First-principles data

formula; symmetry; system; method; average volume per atom [Å3/atom]; experimental value
Sc2InN3; P4/mmm; -; DFT-PBEsol; 11.7; -
In3B5N8; C2; -; PET-OMat-S (machine-learned potential); 11.3; -
NiAs-type CuSn; P63/mmc; -; DFT-PBEsol; 18.3; volume = 19.33 Å³/atom (diffraction)
HgSiN2; P3m1; at 7.5 GPa; DFT (r2SCAN); 11.8; -